DFT results

Sn2La2S3OCl2 (space group Pm) / MACE-MPA-0 (machine-learned potential) (remark: without LO-TO splitting) / top zone-centre optical mode 399 cm^-1
rhombohedral Sb (space group R-3m), +3% biaxial strain in the (10-10) plane / PBEsol (remark: without LO-TO splitting) / top zone-centre optical mode 144 cm^-1 [lab value: unstrained Sb (R-3m): highest zone-centre phonon = 150.8 cm⁻¹ (single crystal, 290 K, femtosecond pump-probe reflectivity)]
ordered GaP0.2As0.2Sb0.6 (space group R3m) / PET-OMat-S (machine-learned potential) (remark: without LO-TO splitting) / top zone-centre optical mode 327 cm^-1
Al2CuPd (space group P4/mmm), lattice fixed to that of PdCuZn2 / HSE06 (remark: without LO-TO splitting) / top zone-centre optical mode 343 cm^-1
Ag2MgSiTe4 (space group I-42m), (100) plane strained biaxially by -3% / HSE06 (remark: without LO-TO splitting) / top zone-centre optical mode 365 cm^-1
open-framework Si (Si24), uniaxial [010] strain of +0.8% / r2SCAN (remark: without LO-TO splitting) / top zone-centre optical mode 530 cm^-1 [lab value: unstrained Si (diamond cubic, Fd-3m): highest zone-centre phonon = 520 cm⁻¹ (single crystal, micro-Raman)]
Zr6PtAl2 (space group P-62m) / PBEsol (remark: without LO-TO splitting) / top zone-centre optical mode 311 cm^-1
ordered Ba0.5Sr1.5MgAs2 (space group Cm) / r2SCAN (remark: without LO-TO splitting) / top zone-centre optical mode 275 cm^-1
Zn4PdY (space group R3m) / r2SCAN (remark: without LO-TO splitting) / top zone-centre optical mode 268 cm^-1
ordered MgSnSe1.5Te0.5 (space group Cm), (100) plane strained biaxially by -2% / PBEsol (remark: without LO-TO splitting) / top zone-centre optical mode 242 cm^-1
BeNaN (space group P63/mmc) / LDA (remark: without LO-TO splitting) / top zone-centre optical mode 825 cm^-1
beta-HfMo2O8 (space group C2/c) / PET-OMat-S (machine-learned potential) (remark: without LO-TO splitting) / top zone-centre optical mode 949 cm^-1
VB2 (space group R-3m), uniaxial ε_[0001] = +1.6%, ε_⊥ = 0 / PBEsol (remark: without LO-TO splitting) / top zone-centre optical mode 1003 cm^-1
Sc3GaAl2N6 (space group P-3m1) / PBEsol (remark: without LO-TO splitting) / top zone-centre optical mode 737 cm^-1
WAgGa2 (space group P4/mmm) / PET-OMAD-S (machine-learned potential) (remark: without LO-TO splitting) / top zone-centre optical mode 214 cm^-1
Hg5MgSe4Te2 (space group P3m1), lattice fixed to that of MgCd5Se4Te2 / r2SCAN (remark: without LO-TO splitting) / top zone-centre optical mode 253 cm^-1
SnPbAg2Cl6 (space group R3) / PET-MAD-S 1.6 (machine-learned potential) (remark: without LO-TO splitting) / top zone-centre optical mode 233 cm^-1
Al5N2As3 (space group Imm2) / MACE-MPA-0 (machine-learned potential) (remark: doubtful: it relaxed to a cell whose proportions differ from the given one's by over 8%; without LO-TO splitting) / top zone-centre optical mode 589 cm^-1
Ge2TeSe4S2 (space group C2), uniaxial [010] strain of -1% / r²SCAN+rVV10 (remark: without LO-TO splitting) / top zone-centre optical mode 322 cm^-1
InLi3 (space group Fm-3m), under an applied pressure of 3 GPa / PET-OMAD-S (machine-learned potential) (remark: without LO-TO splitting) / top zone-centre optical mode 394 cm^-1
Ti2HfO (space group Cmmm) / PBEsol (remark: without LO-TO splitting) / top zone-centre optical mode 554 cm^-1
SnBa3O (space group Pm-3m), lattice fixed to that of Sr3SnO / LDA (remark: without LO-TO splitting) / top zone-centre optical mode 266 cm^-1
ordered Rb0.5K1.5NaAs (space group P3m1), uniaxial [11-20] strain of -2% / PET-OMat-S (machine-learned potential) (remark: without LO-TO splitting) / top zone-centre optical mode 164 cm^-1
ordered Ga0.75Al0.25As0.5Sb0.5 (space group Pmm2), (100) plane strained biaxially by -0.8% / PBEsol (remark: without LO-TO splitting) / top zone-centre optical mode 348 cm^-1
Ag2LiInBr2Cl4 (space group P1), on the lattice of Na2LiInBr2Cl4 / PBEsol (remark: without LO-TO splitting) / top zone-centre optical mode 252 cm^-1
Sn2AlAg3Sr6 (space group C2), uniaxial [001] strain of +1% / r2SCAN (remark: without LO-TO splitting) / top zone-centre optical mode 216 cm^-1
BiPdBaO6 (space group P312) / r2SCAN (remark: without LO-TO splitting) / top zone-centre optical mode 600 cm^-1
ordered Zn0.25Cd0.75Se0.25Te0.75 (space group Pmm2) / PET-MAD-S 1.6 (machine-learned potential) (remark: without LO-TO splitting) / top zone-centre optical mode 187 cm^-1
YScIn2N4 (space group P4mm) / PBEsol (remark: without LO-TO splitting) / top zone-centre optical mode 608 cm^-1
GaIrTiSc (space group P4mm) / HSE12 (remark: without LO-TO splitting) / top zone-centre optical mode 313 cm^-1
Cd3PBrI2 (space group Pm), +1.5% uniaxial strain along [010], other dimensions held / r2SCAN (remark: without LO-TO splitting) / top zone-centre optical mode 337 cm^-1
La2Hf2O7 (space group Fd-3m), on the lattice of Lu2Hf2O7 / PBEsol (remark: without LO-TO splitting) / top zone-centre optical mode 843 cm^-1 [lab value: unstrained La2Hf2O7 (pyrochlore, Fd-3m): highest zone-centre phonon = 755 cm⁻¹ (powder, highest Raman-active mode, F2g, Raman spectroscopy)]